Relaxed structures from a DFT study of Ir on La's site in La2O3 (P-3m1)

They can include metastable forms and reference structures, such as a clean host or a free molecule. Learned potentials proposed many of the starting structures, and made any amorphous part.

A periodic cell (IrLa23O36, atomic moments summing to 1.9 μB), relaxed in r2SCAN with forces of up to 0.11 eV/Å left:
60
Lattice="7.8705 0 -6.1266 -3.9353 6.8161 -6.1266 3.9353 6.8161 6.1266" pbc="T T T"
O 3.963 9.109 -8.556
O 5.907 5.759 -8.403
O 1.972 5.72 -8.263
La 1.98 7.995 -7.764
La 3.954 4.554 -7.659
La 5.911 7.971 -7.641
O 5.677 3.694 -6.258
O 4.069 6.92 -6.158
O 5.844 10.135 -6.236
O 2.092 10.169 -6.152
O 1.928 3.432 -6.082
O 7.813 6.859 -6.106
O 0 6.792 -6.039
La -2.002 5.618 -4.673
La 0.129 9.09 -4.677
La 3.92 2.341 -4.578
La 1.888 5.66 -4.583
La 5.849 5.691 -4.645
La 3.976 9.073 -4.611
La 7.893 9.053 -4.582
La 5.946 12.558 -4.609
Ir 8.733 2.79 -4.225
O -2.053 8.01 -4.172
O 7.874 4.481 -4.089
O 5.67 1.078 -3.953
O 7.86 11.318 -3.96
O 4 11.352 -3.959
O -0.036 4.519 -3.916
O 3.893 4.603 -3.896
O 2.013 7.917 -3.946
O 5.922 7.945 -3.908
O 0.021 9.021 -2.274
O 5.926 5.641 -2.182
O 9.814 5.69 -2.245
O 2.019 12.497 -2.174
O -0.014 2.262 -2.114
O 1.916 5.646 -2.073
O 3.945 9.079 -2.141
O 7.888 9.05 -2.136
O 3.87 2.328 -2.031
La -0.003 11.342 -1.567
La 7.904 4.549 -1.475
La 3.949 4.602 -1.498
La 1.969 7.949 -1.511
La 5.93 7.936 -1.5
La 3.971 11.356 -1.519
La 1.896 1.101 -1.412
La -0.105 4.518 -1.425
La 9.86 7.934 -1.426
O -0.019 13.31 -0.18
O 7.853 6.726 -0.071
O 3.937 6.813 0.008
O 1.945 10.209 0.018
O 1.867 3.386 0.19
La 2.071 5.74 1.494
La 6 5.72 1.542
La 3.951 9.099 1.539
O 4.028 4.559 2.085
O 1.995 7.962 2.204
O 5.912 7.972 2.21

A periodic cell (IrLa23O36, charge +2, atomic moments summing to 1.9 μB), relaxed in r2SCAN with forces of up to 0.14 eV/Å left:
60
Lattice="7.8705 0 -6.1266 -3.9353 6.8161 -6.1266 3.9353 6.8161 6.1266" pbc="T T T"
O 5.917 5.692 -8.378
O 1.865 5.797 -8.322
La 3.829 4.639 -7.695
La 5.847 7.867 -7.56
La 1.924 8.046 -7.561
O 3.936 9.085 -7.215
O 2.038 3.475 -6.208
O 4.066 6.481 -6.079
O 7.838 6.544 -6.098
O -0.224 6.98 -6.096
O 6.129 10.498 -6.077
O 7.845 0.531 -6.022
O 6.381 3.159 -6.022
Ir 7.87 2.271 -4.914
La 3.934 9.088 -4.656
La 4.024 2.239 -4.641
La 2.056 5.604 -4.644
La 6.001 5.634 -4.626
La -1.984 5.774 -4.638
La -0.086 9.029 -4.627
La 7.896 9.198 -4.641
La 5.898 12.597 -4.627
O -0.027 4.588 -4.113
O 4.051 4.488 -3.979
O 1.976 7.921 -4.028
O 5.924 7.974 -4.027
O 3.905 11.367 -4.028
O 7.862 11.484 -3.978
O 6.346 1.436 -3.881
O 7.912 4.011 -3.878
O -2.452 8.189 -3.881
O 0 2.275 -2.421
O 3.936 2.251 -2.252
O 2.006 5.59 -2.197
O 6.058 5.712 -2.195
O 9.82 5.686 -2.249
O -0.048 8.938 -2.197
O 7.931 9.163 -2.197
O 1.872 12.509 -2.196
O 3.937 9.088 -2.137
La 1.92 1.169 -1.608
La -0.01 4.492 -1.608
La 4.075 4.588 -1.57
La 1.996 7.875 -1.557
La 5.958 8.014 -1.554
La 9.891 7.973 -1.61
La -0.031 11.217 -1.568
La 3.855 11.374 -1.56
La 7.972 4.532 -1.433
O 3.957 6.723 -0.084
O 1.88 10.258 -0.078
O 5.548 3.463 0.045
O 8.124 6.922 0.031
O 1.512 3.12 0.104
La 3.938 9.089 1.375
La 1.889 5.62 1.489
La 5.797 5.644 1.484
O 1.949 7.906 2.013
O 5.954 7.957 2.013
O 3.829 4.475 2.148

A periodic cell (IrLa23O36, charge +4, atomic moments summing to 1.8 μB), relaxed in r2SCAN:
60
Lattice="7.8705 0 -6.1266 -3.9353 6.8161 -6.1266 3.9353 6.8161 6.1266" pbc="T T T"
O 5.323 8.264 -9.983
O 5.92 5.703 -8.421
O 1.84 5.81 -8.277
La 3.83 4.671 -7.724
La 5.843 7.83 -7.502
La 1.895 8.062 -7.507
O 3.935 9.082 -7.246
O 2.144 3.415 -6.135
O 4.143 6.489 -6.055
O 7.831 6.491 -6.122
O -0.274 7.016 -6.116
O 6.085 10.563 -6.057
O 7.847 0.647 -6.025
O 6.482 3.097 -6.028
Ir 7.872 2.271 -4.901
La 3.964 2.244 -4.679
La -1.957 5.715 -4.685
La 2.102 5.581 -4.648
La 6.011 5.671 -4.589
La -0.058 9.004 -4.592
La 3.937 9.084 -4.641
La 7.895 9.253 -4.647
La 5.854 12.59 -4.593
O 0.007 4.59 -4.14
O 4.096 4.487 -3.983
O 1.984 7.902 -4.025
O 5.942 7.99 -4.024
O 3.88 11.366 -4.021
O 7.837 11.526 -3.985
O 6.453 1.491 -3.857
O 7.903 3.894 -3.857
O 0 2.271 -2.432
O 3.945 2.245 -2.291
O 9.806 5.685 -2.292
O 2.029 5.564 -2.212
O -0.053 8.912 -2.152
O 7.943 9.198 -2.213
O 1.834 12.501 -2.214
O 6.083 5.717 -2.148
O 3.94 9.089 -2.085
La 1.951 1.152 -1.672
La -0.005 4.523 -1.675
La 9.86 7.957 -1.674
La 4.096 4.572 -1.595
La 2.001 7.838 -1.568
La 5.993 8.029 -1.568
La -0.059 11.207 -1.597
La 3.815 11.392 -1.566
La 8.006 4.549 -1.374
O 3.857 6.665 -0.009
O 8.168 6.947 0.008
O 1.874 10.372 -0.008
O 1.412 3.066 0.097
O 5.521 3.392 0.071
La 1.931 5.669 1.445
La 3.937 9.089 1.355
La 5.753 5.616 1.478
O 1.932 7.932 1.985
O 5.939 7.928 1.986
O 3.808 4.437 2.141

A periodic cell (IrLa23O36, charge -2), relaxed in r2SCAN with forces of up to 0.20 eV/Å left:
60
Lattice="7.8705 0 -6.1266 -3.9353 6.8161 -6.1266 3.9353 6.8161 6.1266" pbc="T T T"
O 3.96 6.769 -12.068
Ir 3.938 7.952 -10.26
O 3.924 9.136 -8.535
O 1.917 5.659 -8.335
O 5.974 5.705 -8.298
La 2.021 7.943 -7.758
La 3.96 4.576 -7.683
La 5.85 7.993 -7.746
O 5.65 3.58 -6.303
O 3.889 6.938 -6.239
O 5.82 10.159 -6.169
O 0.074 6.796 -6.133
O 2.033 10.236 -6.145
La 3.924 9.114 -4.657
La 0.032 9.172 -4.658
La 3.89 2.322 -4.636
La 5.922 5.646 -4.645
La -1.992 5.678 -4.592
La 1.919 5.72 -4.629
La 7.874 8.993 -4.609
La 5.937 12.468 -4.634
O 5.813 1.154 -4.151
O -1.874 8.01 -4.106
O 3.897 4.588 -3.99
O 5.877 7.929 -3.987
O 1.959 7.984 -3.964
O 7.874 11.238 -3.989
O 0.012 4.532 -3.894
O 7.91 4.852 -3.933
O 3.905 11.382 -3.938
O 3.954 2.271 -2.196
O 1.944 5.732 -2.197
O 5.888 5.696 -2.2
O -0.009 9.136 -2.196
O 3.926 9.107 -2.198
O 7.853 9.053 -2.156
O 0.018 2.295 -2.06
O 1.958 12.571 -2.071
O 9.894 5.749 -2.018
La 7.866 4.565 -1.609
La 3.928 4.566 -1.532
La 1.952 7.985 -1.516
La 5.876 7.951 -1.517
La 0.019 11.361 -1.467
La 3.923 11.368 -1.495
La 1.994 1.224 -1.362
La 0.026 4.561 -1.4
La 9.849 8.066 -1.345
O 2.269 3.598 -0.135
O 0.072 6.889 -0.037
O 3.962 6.881 0.032
O 7.71 6.851 0.003
O 1.971 10.19 -0.022
O 5.831 10.223 0.023
La 5.938 5.752 1.533
La 2.01 5.705 1.556
La 3.942 9.1 1.561
O 3.989 4.597 2.242
O 1.997 7.977 2.267
O 5.885 7.996 2.266

A periodic cell (IrLa23O36, charge -1, atomic moments summing to 0.9 μB), relaxed in r2SCAN with forces of up to 0.10 eV/Å left:
60
Lattice="7.8705 0 -6.1266 -3.9353 6.8161 -6.1266 3.9353 6.8161 6.1266" pbc="T T T"
O 3.952 6.845 -12.106
Ir 3.944 8.001 -10.346
O 3.939 9.061 -8.572
O 1.908 5.705 -8.355
O 5.939 5.709 -8.326
La 3.932 4.578 -7.686
La 1.987 7.965 -7.667
La 5.885 7.966 -7.648
O 5.631 3.59 -6.295
O 3.892 6.941 -6.225
O 2.036 10.13 -6.183
O 5.795 10.146 -6.186
O 1.937 3.445 -6.104
O 0.062 6.86 -6.116
La 3.91 2.344 -4.644
La -1.988 5.646 -4.604
La 5.931 5.638 -4.617
La 1.921 5.715 -4.593
La 7.869 9.009 -4.595
La 3.92 9.101 -4.623
La 0.017 9.152 -4.634
La 5.889 12.475 -4.643
O 5.899 1.189 -4.121
O -1.944 7.999 -4.071
O 3.9 4.604 -3.964
O 7.925 4.801 -3.957
O 5.876 7.926 -3.967
O 7.844 11.274 -4.018
O -0.004 4.545 -3.912
O 1.957 7.98 -3.93
O 3.9 11.379 -3.943
O 3.969 2.268 -2.226
O 1.93 5.723 -2.158
O 5.925 5.681 -2.158
O -0.024 9.123 -2.18
O 3.934 9.11 -2.158
O 7.85 9.067 -2.17
O 0.003 2.31 -2.094
O 1.965 12.58 -2.076
O 9.902 5.733 -2.039
La 7.892 4.515 -1.638
La 3.932 4.56 -1.53
La 5.891 7.944 -1.515
La 1.951 7.976 -1.505
La 0.033 11.358 -1.484
La 3.929 11.38 -1.504
La 1.987 1.248 -1.401
La -0.004 4.557 -1.41
La 9.845 8.055 -1.394
O 2.293 3.546 -0.125
O -0.013 6.893 -0.054
O 3.977 6.866 0.035
O 1.968 10.222 -0.012
O 7.801 6.869 0.052
La 5.936 5.777 1.542
La 2.025 5.683 1.553
La 3.94 9.103 1.552
O 4.009 4.584 2.231
O 1.989 7.967 2.227
O 5.893 8.01 2.234

A periodic cell (IrLa23O36, charge +1, atomic moments summing to 2.8 μB), relaxed in r2SCAN with forces of up to 0.19 eV/Å left:
60
Lattice="7.8705 0 -6.1266 -3.9353 6.8161 -6.1266 3.9353 6.8161 6.1266" pbc="T T T"
O 4.013 9.132 -8.629
O 5.9 5.758 -8.422
O 1.966 5.731 -8.248
La 3.951 4.562 -7.65
La 1.955 7.99 -7.736
La 5.948 7.938 -7.598
O 5.836 10.135 -6.262
O 5.699 3.713 -6.248
O 4.089 6.93 -6.166
O 2.113 10.147 -6.16
O 1.944 3.435 -6.07
O 0.017 6.818 -6.066
O 7.794 6.862 -6.118
La -2.016 5.605 -4.69
La 0.157 9.041 -4.679
La 3.929 2.349 -4.57
La 1.898 5.641 -4.58
La 5.852 5.697 -4.631
La 3.991 9.077 -4.603
La 7.895 9.074 -4.568
La 5.947 12.582 -4.589
Ir 8.668 2.754 -4.232
O -2.075 8.003 -4.167
O 7.875 4.475 -4.067
O 7.85 11.328 -3.956
O 4.002 11.36 -3.966
O 5.694 1.111 -3.922
O -0.04 4.529 -3.935
O 3.905 4.606 -3.883
O 2.026 7.903 -3.945
O 5.934 7.954 -3.9
O 9.813 5.695 -2.27
O 0.017 9.006 -2.297
O 5.936 5.657 -2.163
O 1.999 12.467 -2.2
O 0.012 2.268 -2.122
O 3.95 9.083 -2.134
O 7.902 9.06 -2.123
O 3.853 2.339 -1.999
O 1.923 5.623 -2.044
La -0.022 11.326 -1.586
La 1.9 1.056 -1.455
La -0.132 4.531 -1.463
La 3.979 4.619 -1.501
La 1.978 7.949 -1.514
La 5.942 7.957 -1.495
La 3.97 11.351 -1.526
La 7.912 4.598 -1.43
La 9.88 7.942 -1.428
O -0.022 13.312 -0.194
O 7.889 6.715 -0.071
O 3.918 6.826 0.022
O 1.927 10.215 0.015
O 1.726 3.316 0.296
La 5.979 5.698 1.53
La 2.058 5.796 1.489
La 3.97 9.103 1.53
O 3.979 4.528 2.027
O 2.001 7.979 2.205
O 5.93 7.951 2.196

A periodic cell (IrLa23O36, charge +3, atomic moments summing to 2.8 μB), relaxed in r2SCAN with forces of up to 0.15 eV/Å left:
60
Lattice="7.8705 0 -6.1266 -3.9353 6.8161 -6.1266 3.9353 6.8161 6.1266" pbc="T T T"
O 5.366 8.221 -9.991
O 5.915 5.696 -8.398
O 1.85 5.808 -8.306
La 3.82 4.658 -7.707
La 5.842 7.852 -7.531
La 1.908 8.056 -7.528
O 3.935 9.087 -7.217
O 2.086 3.451 -6.175
O 4.104 6.484 -6.069
O 7.835 6.51 -6.104
O -0.244 7.001 -6.105
O 6.103 10.535 -6.065
O 7.847 0.609 -6.019
O 6.444 3.122 -6.02
Ir 7.872 2.271 -4.899
La 3.992 2.236 -4.659
La -1.972 5.747 -4.66
La 7.895 9.222 -4.651
La 2.076 5.59 -4.647
La 6.009 5.657 -4.613
La -0.07 9.01 -4.612
La 3.936 9.086 -4.644
La 5.869 12.596 -4.611
O -0.017 4.593 -4.128
O 4.075 4.486 -3.983
O 1.982 7.91 -4.025
O 5.933 7.984 -4.024
O 3.891 11.367 -4.026
O 7.849 11.505 -3.984
O 6.413 1.474 -3.864
O 7.913 3.943 -3.866
O -0.001 2.274 -2.435
O 3.942 2.25 -2.273
O 9.817 5.683 -2.27
O 2.021 5.574 -2.204
O 6.074 5.718 -2.18
O -0.052 8.923 -2.18
O 7.937 9.184 -2.206
O 1.852 12.505 -2.204
O 3.937 9.088 -2.118
La 1.935 1.161 -1.645
La -0.007 4.507 -1.644
La 4.096 4.585 -1.58
La 1.998 7.856 -1.558
La 5.971 8.024 -1.557
La 9.874 7.965 -1.641
La -0.043 11.204 -1.577
La 3.84 11.38 -1.56
La 7.987 4.54 -1.406
O 3.916 6.696 -0.056
O 1.875 10.304 -0.053
O 8.15 6.934 0.025
O 1.446 3.079 0.108
O 5.532 3.428 0.057
La 3.936 9.091 1.358
La 1.908 5.647 1.469
La 5.774 5.634 1.477
O 1.94 7.915 2.002
O 5.948 7.945 2
O 3.819 4.455 2.145

A periodic cell (IrLa23O36, charge +6), relaxed in r2SCAN with forces of up to 0.17 eV/Å left:
60
Lattice="7.8705 0 -6.1266 -3.9353 6.8161 -6.1266 3.9353 6.8161 6.1266" pbc="T T T"
O 5.292 8.299 -9.993
O 5.914 5.72 -8.417
O 1.832 5.807 -8.272
La 3.832 4.693 -7.726
La 5.85 7.841 -7.475
La 1.894 8.049 -7.476
O 3.932 9.084 -7.52
O 2.166 3.395 -6.101
O 7.845 6.434 -6.102
O -0.326 7.028 -6.101
O 7.852 0.702 -6.006
O 6.523 3.076 -6.013
O 4.129 6.587 -6.041
O 6.006 10.506 -6.038
Ir 7.873 2.274 -4.898
La 3.936 2.247 -4.697
La -1.949 5.687 -4.694
La 2.113 5.559 -4.646
La 6.011 5.72 -4.589
La -0.023 8.98 -4.589
La 3.93 9.087 -4.61
La 7.901 9.272 -4.646
La 5.816 12.569 -4.586
O 0.005 4.59 -4.124
O 4.125 4.5 -3.998
O 1.98 7.883 -4.016
O 5.949 8.004 -4.013
O 3.87 11.376 -4.01
O 7.817 11.542 -3.997
O 6.504 1.508 -3.87
O 7.891 3.847 -3.871
O -0.001 2.267 -2.427
O 3.963 2.241 -2.291
O 9.798 5.669 -2.291
O 2.049 5.543 -2.215
O -0.048 8.904 -2.15
O 7.947 9.224 -2.218
O 1.813 12.492 -2.211
O 6.086 5.737 -2.149
O 3.934 9.084 -2.115
La 1.958 1.148 -1.686
La -0.007 4.53 -1.683
La 9.852 7.955 -1.684
La 4.12 4.558 -1.604
La 2.007 7.817 -1.565
La 5.997 8.055 -1.566
La -0.077 11.194 -1.597
La 3.801 11.383 -1.565
La 7.99 4.553 -1.349
O 3.823 6.657 0.027
O 8.219 6.986 0.023
O 1.889 10.395 0.022
O 1.371 3.045 0.112
O 5.61 3.366 0.078
La 1.948 5.686 1.429
La 3.938 9.088 1.355
La 5.733 5.61 1.481
O 1.926 7.93 2.003
O 5.94 7.923 1.998
O 3.81 4.41 2.135

A periodic cell (IrLa23O36, charge +6, atomic moments summing to 1.8 μB), relaxed in r2SCAN with forces of up to 0.61 eV/Å left:
60
Lattice="7.8705 0 -6.1266 -3.9353 6.8161 -6.1266 3.9353 6.8161 6.1266" pbc="T T T"
O 5.382 7.893 -9.913
O 1.82 5.752 -8.224
O 5.883 5.54 -8.149
La 3.762 4.623 -7.639
La 5.898 7.834 -7.45
La 1.857 7.941 -7.387
O 2.232 10.188 -6.367
O 5.763 10.171 -6.298
O 3.92 6.969 -6.17
O 7.763 6.834 -6.083
O -0.141 6.915 -6.119
O 7.84 0.332 -5.996
O 2.093 3.419 -6.022
O 6.507 2.844 -5.81
Ir 7.879 1.868 -4.859
La 3.993 2.274 -4.61
La 5.899 5.898 -4.57
La 7.886 9.143 -4.593
La -2.006 5.555 -4.539
La 1.993 5.601 -4.524
La -0.191 8.891 -4.527
La 3.863 9.129 -4.535
La 5.819 12.539 -4.493
O 7.919 4.586 -4.072
O 4.082 4.565 -4.019
O -0.007 4.587 -3.942
O 1.887 7.905 -3.948
O 5.875 8.071 -3.902
O 3.893 11.393 -3.911
O 7.753 11.42 -3.939
O 6.46 1.177 -3.745
O 7.982 3.318 -3.51
O 0.048 2.259 -2.314
O 9.943 5.7 -2.271
O 3.977 2.288 -2.196
O 6.036 5.791 -2.185
O -0.109 8.922 -2.2
O 1.801 12.483 -2.209
O 7.94 9.169 -2.098
O 2.041 5.536 -2.008
O 3.869 9.107 -2.028
La 1.98 1.109 -1.632
La 4.179 4.58 -1.572
La 9.88 7.955 -1.624
La -0.056 11.179 -1.599
La 0.009 4.458 -1.481
La 1.94 7.884 -1.497
La 5.924 8.068 -1.467
La 3.785 11.395 -1.469
La 7.982 4.737 -1.32
O 8.104 6.813 0.034
O 1.817 10.361 0.037
O 3.969 6.761 0.074
O 1.397 2.793 0.293
La 2.128 5.809 1.438
La 5.85 5.659 1.508
La 4.005 9.112 1.455
O 3.9 4.35 1.971
O 6.015 7.933 2.081
O 1.981 7.984 2.076

A periodic cell (IrLa23O36, charge +5, atomic moments summing to 0.9 μB), relaxed in r2SCAN with forces of up to 0.20 eV/Å left:
60
Lattice="7.8705 0 -6.1266 -3.9353 6.8161 -6.1266 3.9353 6.8161 6.1266" pbc="T T T"
O 5.294 8.291 -9.988
O 5.918 5.721 -8.425
O 1.844 5.805 -8.273
La 3.837 4.677 -7.73
La 5.859 7.831 -7.468
La 1.888 8.055 -7.504
O 3.937 9.074 -7.279
O 2.159 3.411 -6.117
O 7.829 6.481 -6.119
O -0.282 7.018 -6.121
O 6.074 10.546 -6.052
O 7.842 0.667 -6.016
O 6.513 3.076 -6.019
O 4.153 6.503 -6.033
Ir 7.874 2.273 -4.899
La 3.957 2.235 -4.687
La -1.955 5.714 -4.694
La 2.105 5.574 -4.647
La 6.023 5.682 -4.568
La -0.047 8.994 -4.594
La 3.933 9.085 -4.626
La 7.902 9.26 -4.639
La 5.848 12.581 -4.588
O -0.002 4.598 -4.138
O 4.109 4.487 -3.99
O 1.979 7.897 -4.028
O 5.946 7.99 -4.023
O 3.872 11.368 -4.03
O 7.84 11.53 -3.987
O 6.471 1.488 -3.87
O 7.899 3.877 -3.868
O -0.002 2.279 -2.437
O 3.949 2.245 -2.296
O 9.795 5.673 -2.298
O 2.031 5.556 -2.216
O -0.057 8.91 -2.158
O 7.955 9.206 -2.207
O 1.822 12.502 -2.214
O 6.08 5.724 -2.135
O 3.938 9.089 -2.086
La 1.95 1.156 -1.684
La -0.008 4.528 -1.683
La 9.869 7.949 -1.684
La 4.096 4.565 -1.605
La 1.998 7.831 -1.572
La 5.999 8.039 -1.565
La -0.066 11.205 -1.608
La 3.808 11.396 -1.576
La 7.995 4.547 -1.362
O 3.835 6.664 -0.001
O 8.185 6.951 0.006
O 1.88 10.387 0.007
O 1.394 3.075 0.104
O 5.531 3.384 0.073
La 1.931 5.669 1.435
La 3.94 9.094 1.35
La 5.738 5.616 1.481
O 1.935 7.931 1.993
O 5.94 7.928 1.982
O 3.803 4.426 2.134

A periodic cell (IrLa23O36, charge -4), relaxed in r2SCAN with forces of up to 0.13 eV/Å left:
60
Lattice="7.8705 0 -6.1266 -3.9353 6.8161 -6.1266 3.9353 6.8161 6.1266" pbc="T T T"
O 1.96 5.564 -8.381
O 5.925 5.728 -8.303
La 5.838 8.084 -7.847
La 3.957 4.487 -7.674
La 1.875 7.798 -7.671
O 3.778 8.968 -7.103
O 5.598 3.442 -6.294
O 0.057 6.629 -6.234
O 6.158 10.277 -6.133
O 3.832 6.377 -6.048
La 3.916 9.079 -4.752
La 1.953 5.642 -4.657
La 5.802 5.613 -4.706
La 7.873 9.032 -4.704
La -0.046 9.269 -4.652
La 5.99 12.489 -4.676
La 3.963 2.215 -4.567
La -1.95 5.625 -4.641
O -1.898 7.845 -4.155
O 7.737 4.506 -4.05
O 5.861 7.915 -4.116
O 1.945 7.976 -4.111
O 3.975 11.339 -4.093
Ir 8.854 2.79 -3.958
O 7.933 11.313 -3.98
O 5.776 1.009 -3.881
O -0.015 4.479 -3.907
O 3.9 4.463 -3.906
O 1.924 5.744 -2.263
O 5.92 5.697 -2.272
O 7.829 9.012 -2.289
O 3.931 9.057 -2.25
O 0.081 9.074 -2.216
O 2.032 12.501 -2.199
O 3.919 2.204 -2.076
O -0.022 2.264 -2.096
O 9.713 5.747 -2.11
La 7.839 4.41 -1.663
La 1.976 7.944 -1.574
La 5.895 7.923 -1.582
La 3.929 11.311 -1.577
La -0.058 11.39 -1.559
La 0.031 4.537 -1.454
La 3.918 4.559 -1.523
La 1.895 1.126 -1.396
La 9.809 7.997 -1.447
O 2.119 3.653 -0.294
O 0.037 13.339 -0.158
O 3.992 6.893 -0.065
O 0.146 6.792 -0.001
O 7.773 6.972 0.007
O 2.039 10.162 -0.008
O 5.821 10.16 -0.03
O 5.62 3.697 0.084
La 1.905 5.625 1.537
La 5.938 5.724 1.473
La 3.933 9.058 1.521
O 3.961 4.712 2.199
O 1.993 7.947 2.204
O 5.874 7.989 2.27

A periodic cell (IrLa23O36, charge +6, atomic moments summing to 1.8 μB), relaxed in r2SCAN with forces of up to 0.27 eV/Å left:
60
Lattice="7.8705 0 -6.1266 -3.9353 6.8161 -6.1266 3.9353 6.8161 6.1266" pbc="T T T"
O 1.832 5.865 -8.405
O 5.851 5.68 -8.249
La 3.747 4.706 -7.716
La 5.801 7.91 -7.546
La 1.818 7.976 -7.335
O 3.885 7.017 -6.249
O 5.725 10.172 -6.203
O 7.856 6.688 -6.067
O -0.103 6.943 -6.117
O 2.08 3.489 -6.032
O 6.472 3.185 -5.551
O 7.248 0.798 -5.397
La 3.838 2.345 -4.702
Ir 7.965 2.539 -4.579
La -2.007 5.652 -4.592
La 6.09 5.756 -4.57
La 7.908 9.139 -4.577
La 5.778 12.404 -4.646
La 2.015 5.622 -4.549
La -0.055 8.975 -4.51
La 3.922 9.066 -4.506
O 4.106 4.61 -4.068
O -0.015 4.622 -3.962
O 7.775 11.407 -3.966
O 8.163 4.311 -3.889
O 1.925 7.913 -3.917
O 5.95 7.982 -3.914
O -2.336 8.248 -3.912
O 3.881 11.33 -3.92
O 7.269 2.14 -2.905
O 3.972 2.28 -2.309
O -0.007 2.306 -2.241
O 6.092 5.722 -2.208
O 9.878 5.691 -2.194
O 1.87 12.509 -2.21
O 2.04 5.543 -2.099
O -0.082 8.939 -2.137
O 3.93 9.091 -2.029
O 7.962 9.205 -2.038
La 1.974 1.132 -1.647
La -0.007 4.564 -1.568
La 4.159 4.58 -1.622
La 9.87 7.923 -1.561
La -0.013 11.242 -1.585
La 1.978 7.87 -1.486
La 5.952 8.007 -1.487
La 3.826 11.4 -1.512
La 7.938 4.538 -1.423
O 6.001 3.386 -0.135
O 0.199 13.535 -0.099
O 3.96 6.704 -0.014
O 8.014 6.794 0.075
O 1.899 10.369 0.07
O 1.348 2.988 0.207
La 5.868 5.669 1.479
La 2.089 5.782 1.47
La 3.936 9.161 1.465
O 3.916 4.411 2.08
O 1.978 7.973 2.114
O 5.922 7.984 2.053

A periodic cell (IrLa23O36, charge +2, atomic moments summing to 1.9 μB), relaxed in r2SCAN with forces of up to 0.15 eV/Å left:
60
Lattice="7.8705 0 -6.1266 -3.9353 6.8161 -6.1266 3.9353 6.8161 6.1266" pbc="T T T"
O 5.901 5.692 -8.358
O 1.838 5.81 -8.269
La 3.816 4.66 -7.67
La 5.801 7.883 -7.584
La 1.901 8.082 -7.566
O 3.913 9.134 -7.189
O 2.053 3.468 -6.18
O 4.07 6.522 -6.062
O 7.828 6.516 -6.075
O -0.245 6.988 -6.093
O 6.092 10.591 -6.062
O 7.818 0.626 -6.01
O 6.297 3.162 -6.046
Ir 7.843 2.291 -4.912
La 4.006 2.27 -4.646
La 2.023 5.626 -4.642
La 5.966 5.67 -4.625
La -1.99 5.782 -4.623
La -0.136 9.05 -4.613
La 3.896 9.109 -4.646
La 7.87 9.248 -4.65
La 5.867 12.641 -4.571
O -0.038 4.595 -4.102
O 4.025 4.515 -3.978
O 1.951 7.938 -4.009
O 5.898 8.013 -4.022
O 3.875 11.387 -4.001
O 6.298 1.432 -3.861
O 7.873 3.937 -3.891
O -2.455 8.183 -3.858
O 7.829 11.521 -3.95
O -0.016 2.277 -2.422
O 3.91 2.28 -2.257
O 9.786 5.715 -2.274
O 1.979 5.611 -2.207
O 6.031 5.737 -2.188
O -0.076 8.957 -2.157
O 7.896 9.19 -2.207
O 1.841 12.528 -2.19
O 3.906 9.096 -2.092
La 1.918 1.189 -1.609
La -0.029 4.49 -1.582
La 4.043 4.6 -1.566
La 1.952 7.877 -1.554
La 5.953 8.044 -1.555
La 9.852 8.007 -1.616
La -0.064 11.243 -1.562
La 3.82 11.406 -1.532
La 7.962 4.595 -1.386
O 3.85 6.681 -0.012
O 8.096 6.907 -0.003
O 1.84 10.342 -0.039
O 1.546 3.123 0.083
O 5.5 3.476 0.051
La 3.914 9.106 1.373
La 1.899 5.669 1.461
La 5.754 5.651 1.496
O 1.911 7.954 2.011
O 5.927 7.962 2
O 3.806 4.481 2.177

A periodic cell (IrLa23O36, charge -3, atomic moments summing to 0.9 μB), relaxed in r2SCAN with forces of up to 0.15 eV/Å left:
60
Lattice="7.8705 0 -6.1266 -3.9353 6.8161 -6.1266 3.9353 6.8161 6.1266" pbc="T T T"
Ir 3.916 7.931 -10.271
O 1.914 5.6 -8.362
O 5.997 5.729 -8.251
La 2.003 7.874 -7.784
La 5.82 7.997 -7.799
La 3.963 4.556 -7.655
O 3.871 9.206 -7.297
O 5.619 3.516 -6.268
O 0.04 6.696 -6.172
O 3.831 6.575 -6.123
O 6.195 10.281 -6.012
La 3.929 9.091 -4.779
La 1.928 5.695 -4.656
La 0.012 9.223 -4.66
La 3.862 2.274 -4.606
La 5.858 5.596 -4.638
La -1.958 5.663 -4.575
La 7.859 9.01 -4.62
La 6.019 12.406 -4.637
O 5.78 1.121 -4.114
O 5.837 7.914 -4.073
O -1.886 8.012 -4.116
O 1.96 8.005 -4.071
O 3.921 11.339 -4.066
O 0.003 4.493 -3.88
O 3.868 4.502 -3.946
O 7.973 11.241 -3.91
O 7.838 4.692 -3.83
O 3.898 9.09 -2.255
O 5.815 5.728 -2.221
O 1.923 5.755 -2.235
O 7.821 9.024 -2.173
O -0.018 9.081 -2.212
O 3.949 2.225 -2.128
O 1.993 12.523 -2.144
O -0.003 2.263 -2.031
O 9.81 5.737 -1.984
La 3.878 4.56 -1.511
La 7.782 4.69 -1.498
La 1.952 7.971 -1.549
La 5.842 7.969 -1.547
La 3.911 11.332 -1.547
La 0.001 11.358 -1.459
La 1.957 1.146 -1.369
La 0.054 4.535 -1.412
La 9.818 8.048 -1.349
O 2.151 3.655 -0.121
O 0.122 6.805 0.031
O 3.922 6.916 0.011
O 7.653 6.862 -0.041
O 2.008 10.16 -0.026
O 5.803 10.169 0.007
O 0.105 13.399 0.012
O 5.613 3.69 0.121
La 5.868 5.714 1.538
La 1.906 5.678 1.608
La 3.91 9.071 1.575
O 3.883 4.617 2.29
O 1.988 7.951 2.3
O 5.855 7.99 2.293
